{"compound": "K2Se3", "space_group": "P21212", "system": "no spin", "method": "DFT-r2SCAN", "calculated E_gap [eV]": 1.2}
{"compound": "K₂Mn₃F₁₂", "space_group": "R3̄m", "method": "r²SCAN+U", "calculated E_gap [eV]": 1.8}
{"compound": "ScBeSi", "space_group": "P-62m", "method": "DFT-r2SCAN", "calculated E_gap [eV]": 0.0}
{"compound": "ordered Ba₀.₅Sr₀.₅HgO₂", "space_group": "C2/m", "method": "DFT-r2SCAN", "calculated E_gap [eV]": 2.9}
{"compound": "KHgP", "space_group": "P6₃/mmc", "method": "HSEsol", "calculated E_gap [eV]": 0.0}
{"compound": "Rb2AgAs7", "space_group": "R3", "method": "HSEsol", "calculated E_gap [eV]": 1.7}
{"compound": "Ag2PtBr6", "space_group": "R-3", "method": "DFT-HSE06", "calculated E_gap [eV]": 2.0}
{"compound": "BiSCl", "space_group": "Pnma", "method": "DFT-HSE06", "calculated E_gap [eV]": 2.7, "experiment": "band gap = 1.9 eV (powder)"}
{"compound": "rock-salt AgBr", "space_group": "Fm-3m", "method": "DD-r²SCANH with spin-orbit coupling", "calculated E_gap [eV]": 2.6, "experiment": "band gap = 2.8 eV (probably from optical gap)"}
{"compound": "K2NiF4-type Rb₂MgF₄", "space_group": "I4/mmm", "method": "DFT-HSE06", "calculated E_gap [eV]": 8.7}
{"compound": "Cu₃O₄", "space_group": "C2/m", "method": "DFT-HSE06", "calculated E_gap [eV]": 0.0}
{"compound": "Na6ZnO4", "space_group": "P63mc", "method": "DFT-r2SCAN", "calculated E_gap [eV]": 2.2}
{"compound": "RbPd₃AsTe₃", "space_group": "R3m", "method": "DFT-HSE06", "calculated E_gap [eV]": 0.4}
{"compound": "FeICl", "space_group": "I2₁2₁2₁", "method": "r²SCAN+U", "calculated E_gap [eV]": 2.5}
{"compound": "Mg₂ThSe₄", "space_group": "Cccm", "method": "DFT-HSE06", "calculated E_gap [eV]": 2.2}
{"compound": "SO₃", "space_group": "Pna2₁", "method": "DFT-HSE06", "calculated E_gap [eV]": 7.1}
{"compound": "NiGaO(PO4)", "space_group": "C2/c", "method": "DFT-HSE06", "calculated E_gap [eV]": 5.2}
{"compound": "Li₂Ga₂O(BO₃)₂", "space_group": "C2/c", "method": "DFT-HSE06", "calculated E_gap [eV]": 5.9}
{"compound": "P2TeO4F6", "space_group": "Fdd2", "method": "DD-r²SCANH with spin-orbit coupling", "calculated E_gap [eV]": 9.2}
{"compound": "Li₂Ni₃RuO₈", "space_group": "P1̄", "method": "r²SCAN+U", "calculated E_gap [eV]": 0.4}
{"compound": "Cs₃Al₄Rh₂F₂₁", "space_group": "Cmcm", "method": "r²SCAN+rVV10", "calculated E_gap [eV]": 1.3}
{"compound": "CrTaO₄", "space_group": "I4₁md", "method": "DFT-PBE", "calculated E_gap [eV]": 1.3, "experiment": "CrTaO4 (alloy, P42/mnm): band gap = 2.82 eV (UV-vis diffuse reflectance)"}
{"compound": "Zr₂Ru", "space_group": "I4/mcm", "method": "DFT-r2SCAN", "calculated E_gap [eV]": 0.0}
{"compound": "Sr₃Fe₂O₅I₂", "space_group": "I4/mmm", "method": "DFT-r2SCAN", "calculated E_gap [eV]": 1.8}
{"compound": "MgMnB₂O₅", "space_group": "P1̄", "method": "r²SCAN+U", "calculated E_gap [eV]": 4.1}
{"compound": "TaMoO4", "space_group": "P-1", "method": "r²SCANh", "calculated E_gap [eV]": 2.4}
{"compound": "Ba₂Mn₂CP₂", "space_group": "C2/m", "method": "DFT-r2SCAN", "calculated E_gap [eV]": 0.0}
{"compound": "Ti₂Co₂Pt", "space_group": "Cmcm", "method": "DFT-r2SCAN", "calculated E_gap [eV]": 0.0}
{"compound": "LiSrGaN₂", "space_group": "P2₁/c", "method": "HSEsol", "calculated E_gap [eV]": 3.2}
{"compound": "Cs₂LiIr(CN)₆", "space_group": "Fm3̄m", "method": "r²SCAN+rVV10", "calculated E_gap [eV]": 5.9}
{"compound": "TlPt2O3", "space_group": "R-3m", "method": "DD-r²SCANH with spin-orbit coupling", "calculated E_gap [eV]": 1.4}
{"compound": "RbBiF₄", "space_group": "P4/mmm", "method": "DFT-HSE06", "calculated E_gap [eV]": 4.9}